Benchmark for Ba5Ho8Zn4O21 (I4/m)

### Volume
| source | value | notes |
|---|---|---|
| DFT (r2SCAN) | 14.01 Å³/atom | calculated |
| expt. | 14.23 Å³/atom | diffraction |